DFT results

DFT-PBE run on NbW2CN2 [Cm, no. 8] finished: calculated band gap = 0.00 eV
DFT-PBEsol run on BiAlS3 [R3c, no. 161], at 0.5 GPa (remark: without LO-TO splitting) finished: highest zone-center phonon = 349 cm-1
PBE+U run on NaNiZrO4 [Imma, no. 74] finished: formation energy = -2.35 eV/atom
rev-vdW-DF2 run on Mo2O5 [Cmmm] finished: formation energy = -2.11 eV/atom
DFT-PBE run on Li2CuBi [Fm-3m, no. 225] finished: formation energy = -0.20 eV/atom
DFT-PBE run on ordered W0.375Mo0.625N [P3m1, no. 156], +2.4% uniaxial strain along [0001] finished: calculated band gap = 0.00 eV
DFT-PBEsol run on InGa3As3Sb [Cm, no. 8], +4.5% uniaxial strain along [001] finished: energy relative to the unstrained cell = 13.48 meV/atom, uniaxial stress, positive in tension = 3.757 GPa
DFT-PBE run on ordered W0.5Mo0.5Al5 [P312, no. 149], -2% biaxial strain in the (10-10) plane finished: volume = 15.0 Å³/atom
DFT (LDA) run on Ca2FeI6 [Fm-3m], on the lattice of Sr2FeI6 finished: mean distance to the nearest neighbour = 2.791 Å, mean distance from the Ca site to its 12 nearest neighbours = 3.692 Å
DFT (r2SCAN) run on ordered Si0.5Sn0.5 [C2/c, no. 15], +0.5% biaxial strain in the (001) plane finished: volume = 27.0 Å³/atom
PBE+D3(BJ) run on β-tridymite SiO2 [P6_3/mmc, no. 194], -1.6% biaxial strain in the (10-10) plane finished: calculated smallest direct gap = 5.455 eV [experimental value: unstrained SiO2 (P42/mnm): optical gap 8.75 eV (single crystal, 290 K, optical absorption threshold)]
MACE-MPA-0 (machine-learned potential) run on Pt8In2Te [P4/mmm] finished: lowest optical phonon at the zone centre (negative if imaginary) = 43.10 cm⁻¹
GW (G0W0 from PBE) run on quartz-type GeO2, at 4.5 GPa finished: calculated smallest direct gap = 5.994 eV [experimental value: GeO2 (hexagonal, quartz type, P3121) at ambient pressure: band gap 6.6 eV]
revTPSS run on CoCu2Sn [P4/mmm] finished: magnetic moment = 0.12 μB/atom
hybrid DFT (HSE06) run on ordered Al0.75Ga0.25As [P-43m, no. 215] finished: calculated band gap = 1.86 eV [experimental value: Al0.75Ga0.25As (alloy, F-43m): band gap 2.0 eV (300 K, indirect, Schottky barrier photoresponse)]
DFT (r2SCAN) run on LiRh3Fe2O8 [R3m, no. 160] finished: magnetic moment = 0.00 μB/atom
GFN1-xTB (tight binding) run on Ga5AlP2As4 [R3, no. 146], at 2 GPa finished: volume = 22.4 Å³/atom
DFT (r2SCAN) run on filled skutterudite CeFe4P12 finished: calculated smallest direct gap = 0.668 eV [experimental value: band gap 0.1 eV (filled skutterudite, NMR)]
DFT (r2SCAN) run on ordered Sn0.125Si0.375Ge0.5 [Cm, no. 8], Cm order with 46% unlike pairs finished: energy relative to the Cm order with 42% unlike pairs = -7.411 meV/atom
rev-vdW-DF2 run on HfPtTe4 [P2/m] finished: formation energy = -0.48 eV/atom
PET-OMAD-S (machine-learned potential) run on ZrTi2N3 [Immm], +0.5% biaxial strain in the (001) plane finished: volume = 10.2 Å³/atom
DFT (LDA) run on TaNbC2 [P-6m2], -1.6% biaxial strain in the (0001) plane finished: lattice constant a = 2.960 Å, lattice constant c = 5.721 Å, density = 11.39 g/cm³, mean distance to the nearest neighbour = 2.226 Å, shortest distance from Nb to its first shell of neighbours = 2.233 Å, longest distance from Nb to its first shell of neighbours = 2.233 Å
DFT (LDA) run on W3MoGeSi7 [Cm, no. 8], +1.2% biaxial strain in the (001) plane finished: density of states within about 0.4 eV of the Fermi level = 0.154 states/eV per atom
WC run on PbBi2TiO6 [R32, no. 155], at 6 GPa finished: electron effective mass = 3.12 m_e